- MgIn2S4 (space group Imma): optB88-vdW isotropic shear modulus 25.6 GPa, tensile modulus (isotropic) 68.3 GPa, orientation-averaged Poisson's ratio 0.331
- ytterbium telluride (space group Fm-3m): r2SCAN0 isotropic shear modulus 28.8 GPa, tensile modulus (isotropic) 70.0 GPa, orientation-averaged Poisson's ratio 0.215, c$_{11}$ 99.6 GPa, c$_{12}$ 11.6 GPa, c$_{13}$ 11.6 GPa
- half-Heusler TiCoSb (space group F-43m): r²SCAN isotropic shear modulus 84.9 GPa, tensile modulus (isotropic) 215 GPa, orientation-averaged Poisson's ratio 0.268, c$_{11}$ 289 GPa, c$_{12}$ 86.9 GPa, c$_{13}$ 86.9 GPa [experimental value: Young's modulus 196 GPa (half-Heusler, polycrystal, PEM)]
- L12 Cu$_3$Au: revTPSS isotropic shear modulus 61.0 GPa, tensile modulus (isotropic) 164 GPa, orientation-averaged Poisson's ratio 0.344, c$_{11}$ 221 GPa, c$_{12}$ 153 GPa, c$_{13}$ 153 GPa [experimental value: C11 190.7 GPa (single crystal), C12 138.3 GPa (single crystal); Cu3Au (fcc, Fm-3m): Young's modulus 114.74 GPa (polycrystal)]
- cubic yttrium oxide: PBE+D3 isotropic shear modulus 62.8 GPa, tensile modulus (isotropic) 164 GPa, orientation-averaged Poisson's ratio 0.309, c$_{11}$ 213 GPa, c$_{12}$ 108 GPa, c$_{13}$ 108 GPa [experimental value: shear modulus 66.3 GPa (cubic), Young's modulus 179.8 GPa (polycrystal, 99.7% dense, ultrasonic), Poisson's ratio 0.299 (polycrystal, 99.7% dense, ultrasonic), C11 233 GPa (cubic, single crystal, 298 K), C12 101 GPa (cubic, single crystal, 298 K)]
- half-Heusler HfCoSb: r2SCANh isotropic shear modulus 95.9 GPa, tensile modulus (isotropic) 239 GPa, orientation-averaged Poisson's ratio 0.248, c$_{11}$ 314 GPa, c$_{12}$ 80.9 GPa, c$_{13}$ 80.9 GPa [experimental value: Young's modulus 192 GPa (sound velocities)]
- Bi4Ge3O12 (space group I-43d): revPBE isotropic shear modulus 35.8 GPa, tensile modulus (isotropic) 80.8 GPa, orientation-averaged Poisson's ratio 0.128, c$_{11}$ 84.1 GPa, c$_{12}$ 12.2 GPa, c$_{13}$ 12.2 GPa [experimental value: C11 115.8 GPa (single crystal, 298 K), C12 27 GPa (single crystal, 298 K)]
- gamma-CuBr (space group F-43m): r²SCAN isotropic shear modulus 12.2 GPa, tensile modulus (isotropic) 33.7 GPa, orientation-averaged Poisson's ratio 0.387, c$_{11}$ 58.3 GPa, c$_{12}$ 45.5 GPa, c$_{13}$ 45.5 GPa [experimental value: C11 43.5 GPa, C12 34.9 GPa]